As2 Cu1 Sb1 (#122), -3% biaxial strain in the (001) plane; SevenNet-0 (machine-learned potential) (remark: doubtful: it relaxed to a cell whose proportions differ from the given one's by over 8%); strain energy: 3.646 meV per atom; mean in-plane normal stress in the tension-positive convention: -0.808 GPa
Ga2 Ge1 Mn5 (#119); HSE12s (remark: not the ground state); net magnetic moment μ: 0.00 μB/atom
Fe2 Ni9 Si1 (#123); HSE06; calculated band gap: 0.00 eV
Al1 Co3 (#166); r2SCAN; net magnetic moment μ: 1.08 μB/atom
V4ZrS10 (P-3m1), -2% biaxial strain in the (0001) plane; rev-vdW-DF2; DOS near E_F (about ±0.4 eV): 0.575 states/eV per atom; spin polarization near E_F: 4.80 %; maximum local spin moment: 0.462 Bohr magnetons; strain energy: 6.465 meV per atom; mean in-plane normal stress in the tension-positive convention: -2.980 GPa
Pd1 Ta5 (#12); EAM (force field); bulk modulus: 179 GPa
Mo2WCo3AlGe2 (Pm); SevenNet-0 (machine-learned potential) (remark: doubtful: it relaxed to a cell whose proportions differ from the given one's by over 8%); heat of formation: -0.18 eV atom⁻¹
BaSrGa4 (P2/m); PBEsol (remark: doubtful: it relaxed to a cell whose proportions differ from the given one's by over 8%); DOS near E_F (about ±0.2 eV): 0.500 states/eV per atom
Gd1 Pd2 Si2 (#139), -3% uniaxial strain along [001]; r2SCAN; mean atomic volume: 17.1 Å3/atom
Ti7Ru (I4/mmm); LDA (VWN); DOS near E_F (about ±0.2 eV): 1.757 states/eV per atom
Al1 Au4 Ga3 Zr4 (#215), +3% uniaxial strain along [001]; PBEsol; calculated band gap: 0.41 eV
As4 Cd2 Pb1 Si1 (#121); HSE06; DOS near E_F (about ±0.2 eV): 0.075 states/eV per atom
Hg2 S1 Se4 Zn3 (#160); PET-MAD-S 1.6 (machine-learned potential); elastic constant C44: 18.27 GPa; Poisson's ratio from the Hill-averaged bulk and shear moduli: 0.331; v_L (polycrystal): 3.635 km s⁻¹; transverse acoustic velocity v_T in polycrystalline form: 1.828 km s⁻¹; Debye temperature from elastic wave velocities: 209.6 K
Ti2TaAl (P4/mmm); HSE12s; DOS near E_F (about ±0.2 eV): 0.719 states/eV per atom; mean Fermi speed: 4.505 10⁵ m/s
HfNi7 (P-6m2); PBEsol (remark: doubtful); net magnetic moment μ: 0.15 μB/atom
VTi2Si3C6 (P3m1), at 6 GPa; TASK; DOS near E_F (about ±0.4 eV): 0.256 states/eV per atom
Ag1 Ir5 (#123); r2SCAN; mean atomic volume: 14.8 Å3/atom
HfZr3Pb2As2 (P-3m1), P-3m1 order with 17% unlike pairs; PBEsol; DOS near E_F (about ±0.4 eV): 0.632 states/eV per atom; energy relative to the P3m1 ordering: 0.029 meV per atom
Li1 Rb1 Se1 (#129), -2.4% uniaxial strain along [100]; PET-OMat-S+D3(BJ) (machine-learned potential); strain energy: 1.975 meV per atom; σ_uniaxial (tensile > 0): -1.028 GPa
Ge2 Mn1 Ni1 Sr1 (#119), on the lattice of SrPdMnGe2; PBEsol+DMFT; largest long-lived d-shell local moment in the paramagnetic state: 2.763 Bohr magnetons; largest equal-time local magnetic moment of any d shell: 3.129 Bohr magnetons
1T-CrTe2; r²SCAN+rVV10; net magnetic moment μ: 0.86 μB/atom [expt.: saturation moment per atom = 0.7 μB (magnetisation)]
Ca1 Ge2 P2 (#166), +0.8% biaxial strain in the (0001) plane; r²SCAN-L; calculated band gap: 0.00 eV
Fe4 Ni3 Pt1 (#5); PET-OMat-S (machine-learned potential); bulk modulus: 163 GPa
Cu2 Ni1 Ti1 (#216); LDA (remark: doubtful: it includes the strain energy of another functional's geometry); heat of formation: -0.17 eV atom⁻¹
Al1 Cu2 In1 O4 (#166); r2SCAN; heat of formation: -1.70 eV atom⁻¹
Be1 O2 Zn1 (#122); r2SCAN; heat of formation: -2.29 eV atom⁻¹
Co2 Gd1 Ge2 (#139); PET-OMat-S (machine-learned potential) (remark: not the ground state; without LO-TO splitting); ω_max(Γ): 289 cm⁻¹
MoTlOF2 (Imma), Imma order; r2SCAN; calculated band gap: 0.00 eV
As2 Ga4 N1 P1 (#121); SOGGA11; mean atomic volume: 18.8 Å3/atom
Ge2 S1 Se3 Sn2 (#139), at 1 GPa; PBEsol; calculated band gap: 0.00 eV
CdI2-type NiO2, +3.38% shear strain between [11-20] and [1-100]; r²SCAN+rVV10; strain energy: 5.116 meV per atom; shear stress: 5.064 GPa
As2 Bi1 P1 Se2 Te4 (#6); r²SCAN+rVV10 (remark: doubtful: the gap is so narrow that the bands may be inverted); harmonic mean of the directional hole effective masses: 0.377 m₀